DFT results

rev-vdW-DF2 gives Cd3BN3 (space group P4/mmm) a density of states within about 0.2 eV of the Fermi level of 0.082 states/eV per atom.

PET-OMAD-S (machine-learned potential) gives a 2D sheet of Sr$_{2}$CuO$_{2}$I$_{2}$ (+1% in-plane biaxial strain) an energy relative to the unstrained cell of 1.875 meV/atom and a mean in-plane stress, positive in tension of 1.302 N/m.

DFT (PBEsol) predicts that InGaSeTe (space group Fmmm) (remark: doubtful: it includes the strain energy of another functional's geometry) has a formation energy of -0.3 eV per atom.

DFT (PBEsol) gives Si$_{7}$C (space group C2/m) ((001) biaxial strain, ε = +0.75%) a volume of 17 Å³ per atom.

DFT (r2SCAN) gives CsH$_{2}$PO$_{4}$ (space group P2$_{1}$/m) a shortest distance from P to its first shell of neighbours of 1.503 Å and a longest distance from P to its first shell of neighbours of 1.581 Å.

DFT (r2SCAN) gives ruthenarsenite (RuAs) ([001] axis strained uniaxially by -2%) a volume of 15 Å³ per atom.

SevenNet-0+D3(BJ) (machine-learned potential) predicts that MgSnN2 (space group R3m) has a volume of 14 Å³ per atom.

HSE06@PBE gives MgZn3O4 (space group P3m1) a calculated smallest direct gap of 2.993 eV. Measurements on Mg0.25Zn0.75O (alloy, wurtzite, P63mc) find a band gap of 3.8 eV (film, 300 K, optical absorption).

DFT (r2SCAN) predicts that Sc2YBAs4 (space group Pmmm) (at 5 GPa) has a volume of 19 Å³ per atom.

DFT (PBEsol) predicts that Cs$_{2}$PdAgF$_{6}$ (cesium palladium silver fluoride) (space group Fm$\bar{3}$m) has a lowest optical phonon at the zone centre (negative if imaginary) of -163.9 cm⁻¹.

MACE-MPA-0 (machine-learned potential) predicts that AuIn intermetallic (space group P4/mmm) ([001] axis strained uniaxially by +2%) has a lowest optical phonon at the zone centre (negative if imaginary) of 52.62 cm⁻¹.

MACE-MPA-0 (machine-learned potential) predicts that HgSiNP (space group P3m1) has a bulk modulus of 96 GPa.